Crystal & Symmetry & Case & Method & Remark & Result & expt. \\
\hline
Cu₃PSe₄ & #215 & - & rSCAN & - & electronic density of states near the Fermi level (within about 0.2 eV) 0.333 states/eV per atom & - \\
ordered In₀.₅Ga₀.₅As₀.₂₅Sb₀.₅P₀.₂₅ & #6 & - & MS2 & - & atomic volume 27.5 Å³ per atom & - \\
GaSb3Se4Te2 & R3m & +1.6% biaxial strain in the (0001) plane, other dimensions held & BEEF-vdW & - & calculated VBM–CBM gap 0.27 eV & - \\
Sn3Ge2 & Imm2 & - & DFT-PBEsol & without LO-TO splitting & highest Γ-point phonon frequency 226 cm⁻¹ & - \\
Pt₅Cd & #12 & - & DFT-r2SCAN & - & formation energy per atom -0.16 eV/atom & - \\
GeI₂ & #156 & - & evGW0@r2SCAN & - & calculated lowest direct bandgap 2.997 eV & GeI2 (P-3m1): band gap = 2.59 eV (optical measurement) \\
CaCoF₆ & #166 & - & WC & doubtful: it includes the strain energy of another functional's geometry & formation energy per atom -2.41 eV/atom & - \\
RbPbIrH₆ & #156 & - & DFT-PBEsol & - & elastic stiffness constant C13 7.37 GPa; elastic stiffness constant C33 21.05 GPa; elastic stiffness constant C44 5.71 GPa; Poisson's ratio (Hill) 0.279; polycrystalline P-wave velocity 2.232 km s⁻¹; transverse elastic wave velocity in the polycrystal 1.235 km s⁻¹ & - \\